Experiment gives DyNiSn (Pnma) a volume of 20.26 Å³/atom (diffraction). r2SCAN predicts that intermetallic DyNiSn (#62) has a volume of 20.1 Å³/atom.

r2SCAN gives the (202̄3) surface of rhenium carbide (Re₂C) (#194) a surface energy of 3.95 J/m2.

r²SCAN+U predicts that yttrium nickel indium oxide (YNi₄In₃O₁₄) (#166) has a bulk modulus of 222 GPa.

r2SCAN gives the (311) surface of ruthenium silicide (Ru₂Si) (#225) a surface energy of 2.13 J/m2.

HSE06 gives LiGaGe₂N₄ (#31) a calculated least direct gap of 3.63 eV, a calculated band gap with spin-orbit coupling of 3.63 eV, a density of 5.28 g/cm³ and an energy above competing phases of 4 meV/atom.

r2SCAN predicts that the (110) surface of Zn4Ga5Al3O16 (Pmma) has a surface energy of 1.48 J/m2.

r²SCAN+D4 predicts that BiAsO₃ (#14) has a lowest optical vibration at Γ of 39 cm⁻¹, a highest vibration at Γ, with the longitudinal shift of 762 cm⁻¹ and a least principal static permittivity of 11.33.

HSE06 predicts that GeBO₃ (#14) has a static dielectric constant of 4.7.

r²SCAN+U gives calcium cobalt oxide (CaCo₅O₁₀) (#1) a largest atomic moment of 1.00 μB, a magnetisation of 0.14 T and a lead of parallel spins over the best other order of -6 meV per magnetic atom.

r2SCAN gives silver chromium disulfide (#160) a shear modulus of 32 GPa and a Young's modulus of 86 GPa.

r²SCAN+rVV10 gives sodium pentasulfide (#62) a magnetic moment of 0.00 μB/atom.

Eliashberg theory (on r²SCAN's linear response, with PBEsol's spin-orbit correction) gives intermetallic HfNb₄Mo (#164) (spin-orbit: if heavy) a coherence length without defects of 17 nm, a spread of the superconducting gap over the Fermi surface in r2SCAN, with any correction for spin-orbit coupling of 24 % and a product of λ and the phonons' mean square energy in r2SCAN, with any correction for spin-orbit coupling of 308 meV².

In the lab, Sr5Al2Sb6 (Pnma) shows a bulk modulus of 37.2 GPa (speed of sound). r²SCAN+rVV10 predicts that strontium aluminum antimonide (Sr₅Al₂Sb₆) (#55) has a bulk modulus of 40 GPa.

When Ag3AuSe2 (I4132) is measured, the band gap is 0.9 eV (powder, diffuse reflectance). HSE06 gives Ag3AuSe2 (I4132) a calculated band gap of 0.82 eV.

r2SCAN predicts that the (010) surface of intermetallic CoNiPt (#40) has a work function of 5.02 eV.

Boltzmann equation in PET-MAD, on a structure that the potential relaxed and DFT didn't predicts that HfCuAl (F-43m) (temperature: 300) has a mean lattice thermal conductivity at 300 K by the Boltzmann equation in a learned potential of 16.61 W/(m K), a lattice thermal conductivity in its best direction at 300 K by the Boltzmann equation in a learned potential of 16.61 W/(m K), a lattice thermal conductivity in its worst direction at 300 K by the Boltzmann equation in a learned potential of 16.61 W/(m K), a ratio of the best direction's lattice thermal conductivity to the worst's at 300 K by the Boltzmann equation in a learned potential of 1.00, a mean lattice thermal conductivity with one isotope of each element at 300 K by the Boltzmann equation in a learned potential of 17.28 W/(m K) and a mean width of the phonons, as a share of their frequency, at 300 K by the Boltzmann equation in a learned potential of 1.04 %.